Mg-MOF-74 with Cd substituted at 3 of the six metal sites and F on the linker rings was studied in our DFT code (rVV10), where its PH3 binding energy equals 83.9 kJ mol⁻¹, its CO2 binding energy equals 52.4 kJ mol⁻¹ and its diameter of the largest free sphere (D_f) equals 10 Å.
1T-tantalum disulfide was studied in rev-vdW-DF2, where its mean atomic volume equals 19.1 Å³/atom. Experimentally, TaS2 (Fmm2) has a volume of 35.06 Å³/atom (diffraction).
Within vdW-DF3-opt2, tetragonal bismuth oxyiodide is found to have a mean atomic volume of 24.6 Å³/atom. When BiOI (P4/nmm) is measured, the volume is 24.34 Å³/atom (295 K, diffraction).
hexagonal AuBa2 in P63mc was studied in r2SCAN+rVV10, where its net spin moment equals 0.00 μB per atom.
SrCa3O4 in I4/mmm was studied in r2SCAN, where its electronic dielectric permittivity ε_el (r2SCAN meta-GGA) equals 3.53.
the H–Si–S–Si(O)–CH3 dimer under +1% strain was studied in PBE, where its strain and steric energy equals 0.89 eV per dimer.
LiLa2Rh2 in P4/mbm was studied in r2SCAN (remark: the magnetic order is undecided), where its maximum local magnetic moment equals 0.05 μ_B, its J_s equals 0.04 T, its unsigned degree of spin polarisation at E_F equals 8 % and its magnetic energy difference ΔE = E_other − E_FM (lowest-energy other order) equals 1 meV per magnetic atom.
Na-doped SnSe (10^19.9 cm⁻³) grown at 660 °C with an anion share of 1 was studied in HSE (33% exact exchange), where its acceptor binding energy equals 0.00300 eV.
Within r2SCAN, C15 Co2Zr in Fd-3m is found to have a mean atomic volume of 14.0 Å³/atom. Experimentally, it has a volume of 13.89 Å³/atom (diffraction).
Within r2SCAN+rVV10, NaBaSrPt in P3m1 is found to have a theoretical density of 4.37 g/cc, an E_compound − E_competing phases of 43 meV/atom, an atomization energy per atom of 3.31 eV per atom and a DOS(E_F) of 0.61 per eV per atom.
Within PBE, copper alloyed with 0.11% zirconium (Σ5(100) twist GBs, grain size d = 120 nm) is found to have a Q_GB (host metal, covered boundary) of 1.01 eV and a segregation energy (E_segr) of -0.976 eV.
fluorine on the Si(111) surface strained by −2% was studied in VASP (PBE), where its grafting energy E_graft equals -0.831 eV per site.